First-principles data

Mg2SnGeO6 in R3 | B3LYP+D3(BJ) | calculated smallest valence-to-conduction band gap at the same k-point 5.074 eV
GaAlAsSb in P3m1, (0001) biaxial strain, ε = -1.6% | DFT (LDA) | strain energy per atom 6.218 meV/atom | ⟨σ_∥⟩ (tension positive) -2.555 GPa
IrCo2 in P-3m1, ε_[0001] = +2.4%, uniaxial | DFT (LDA) (remark: not the ground state) | average volume per atom 11.7 Å^3/atom
TiAlN2 in P3m1 | PET-OMat-S (machine-learned potential) | polycrystalline shear modulus in the Voigt-Reuss-Hill approximation 88.00 GPa | VRH-averaged elastic modulus E 228.8 GPa | elastic stiffness coefficient c11 324.5 GPa | elastic stiffness coefficient c12 126.2 GPa | elastic stiffness coefficient c13 123.4 GPa | elastic stiffness coefficient c33 322.2 GPa; vs experiment: Ti0.5Al0.5N (alloy): Young's modulus = 450 GPa (film, sputtered coating, approximate value, residual stress -1.5 GPa)
RhPtCuAl in F-43m | DFT-PBEsol | average volume per atom 13.8 Å^3/atom
C54 TiGe2 in Fddd, -0.75% uniaxial strain along [010] | DFT-PBEsol | longest Ge bond length in the first coordination shell 2.876 angstrom | mean transverse normal strain 0.063 %
scheelite-type NaO4I, (001) plane strained biaxially by +3%, remaining dimensions unchanged | DFT-PBE (remark: doubtful) | directional harmonic mean hole mass ⟨1/m_h*⟩⁻¹ 6.207 m_0
PtSTe in Cm, +3% uniaxial strain along [010], other dimensions held | DFT-PBEsol | nearest-neighbor distance averaged over all atoms 2.502 angstrom | minimum first-shell distance around Te 2.641 angstrom | longest Te bond length in the first coordination shell 2.696 angstrom
In2GaAlP4 in P1, ordered, space group P1, 50% unlike pairs | PBE+D3(BJ) | total energy with respect to the Cm configuration with 46% unlike-atom pairs -9.186 meV/atom
HfMoN2 in P-3m1, +1.5% biaxial strain in the (0001) plane | PET-OMat-S (machine-learned potential) | average volume per atom 11.2 Å^3/atom
Ru2RhNi in Pmmm | LAK (remark: doubtful: it includes the strain energy of another functional's geometry) | formation enthalpy 0.19 eV per atom
AlIn in Imma | PET-OMAD-S (machine-learned potential) | average volume per atom 21.2 Å^3/atom
α-CaF2 | DFT-PBEsol | formation enthalpy -3.97 eV per atom; vs experiment: formation enthalpy = -1219.6 kJ/mol
Nb2BO in R-3m | LAK | average DOS within approximately ±0.2 eV of the Fermi level 0.262 states/eV per atom | average v_F 7.716 10⁵ m/s
ZrCo3P2 in P6/mmm | PET-OMat-S (machine-learned potential) | bulk modulus B_0 198 GPa
PtNi6 in R-3m, ferromagnetic | DFT-PBE | magnetic moment 0.59 Bohr magnetons per atom
AuTlTe2 in I-4m2, (001) biaxial strain, ε = -1.5% | DFT-PBEsol (remark: without LO-TO splitting) | highest Γ-point phonon frequency 139 cm⁻¹
Ga4TeSe2S in P3m1, (0001) biaxial strain, ε = -3.6% | PET-MAD-S 1.6+D3(BJ) (machine-learned potential) | average volume per atom 23.6 Å^3/atom
Cd2SeTe in R3m, (0001) biaxial strain, ε = +2% | PBE0@PBE | calculated energy gap 1.58 eV
Ge2Si3C3Sn2 in R3m | MACE-MPA-0 (machine-learned potential) | average volume per atom 17.2 Å^3/atom
CrNbO4 in Pmn21 | DFT-PBEsol | a-axis lattice constant 3.033 angstrom | length of lattice vector b 9.786 angstrom | unit-cell edge length c 4.678 angstrom | mass density 4.997 g/cm³ | nearest-neighbor distance averaged over all atoms 1.913 angstrom
BiTe in R-3m | PBE+D3(BJ) | average DOS within approximately ±0.2 eV of the Fermi level 0.634 states/eV per atom | ΔE (vs. P-3m1 phase) 102.0 meV/atom
Hg3Se2Te in P63mc, on the lattice of Cd3Se2Te | DFT-r2SCAN | nearest-neighbor distance averaged over all atoms 2.690 angstrom | Hg-site bond length averaged over the 4 nearest neighbours 2.721 angstrom
fluorite-type SiO2 | TPSS | calculated smallest valence-to-conduction band gap at the same k-point 2.183 eV; vs experiment: SiO2 (P42/mnm): optical gap = 8.75 eV (single crystal, 290 K, optical absorption threshold)